DFT results

Cd₃SSe₂ (space group No. 9); HSE06 hybrid DFT; calculated band-gap energy 1.64 eV
HgZn2O3 (space group Fdd2), (010) surface, 15.3 Å film; HSE06 hybrid DFT; calculated band-gap energy 1.47 eV
TiMn₂S₆ (space group No. 12); HSE06 hybrid DFT (remark: doubtful: the k-points may have missed a band edge, or a crossing of bands); calculated band-gap energy 0.62 eV
ZrS2 (space group Fd-3m); HISS; calculated band-gap energy 1.64 eV [expt.: ZrS2 (phase not stated): band gap = 1.68 eV (indirect)]
TaWN₂ (space group No. 36); HISS; calculated band-gap energy 0.00 eV
GeSi4 (space group I41/amd), (001) surface, 6.8 Å film, hydrogen-capped; MS1; calculated band-gap energy 2.15 eV [expt.: Si0.8Ge0.2 (alloy, amorphous): optical gap = 1.62 eV (film, hydrogenated (a-Si1-xGex:H), glow discharge)]
α-TeO2 (space group P41212), (100) surface, 12.1 Å film; HSE03; calculated band-gap energy 3.87 eV [expt.: bulk TeO2 (P43212): band gap = 3.69 eV (powder, 295 K, diffuse reflectance)]
Ti2SnN (space group P63/mmc), (11-20) surface, 7.8 Å film; HSE06 hybrid DFT; calculated band-gap energy 0.00 eV